trigonal PtTeSe (space group P3m1, trigonal); r²SCAN+D4; E_f -0.43 eV per atom
tetragonal Sr-Cd-Bi compound SrCd6Bi (space group P4/mmm, tetragonal), wavelength: 633, thickness: 10; GGA-PBE; CIELAB chroma C*_ab 2; solar absorptivity of a planar surface 18 %; visible light transmittance of a 10 nm thick film 25 %; spectral bandwidth of optical hyperbolicity 0.00 eV
cubic bismuth mercury sulfide (Bi2HgS4) (space group Fd-3m, cubic); HSE06; calculated energy gap 0.60 eV [expt.: Bi2HgS4 (C2/m): band gap 1.41 eV (powder, diffuse reflectance)]
ScGa2AsO6 (space group P-3); r²SCAN; high-frequency dielectric constant 3.91
monoclinic tantalum telluride (Ta2Te3) (space group C2/m, monoclinic); r²SCAN; solar absorptivity of a planar surface 60 %; localized surface plasmon resonance quality factor −ε_1/ε_2 at 633 nm 0.00; spectral reflectance at 633 nm 41 %; visible light transmittance of a film 10 nm thick 36 %
hexagonal Sr-Sn compound SrSn2 (space group P63mc, hexagonal); r²SCAN; E_f -0.60 eV per atom
orthorhombic calcium rhodium hydride (CaRhH3) (space group Cmcm, orthorhombic); r²SCAN; ρ 4.71 g/cm^3; E_compound − E_competing phases 151 meV atom⁻¹; cohesive energy of the solid 3.41 eV per atom; D(E_F) 0.19 per eV per atom
trigonal W3P2Se6F6 (space group P321, trigonal); HSE06; calculated energy gap 2.08 eV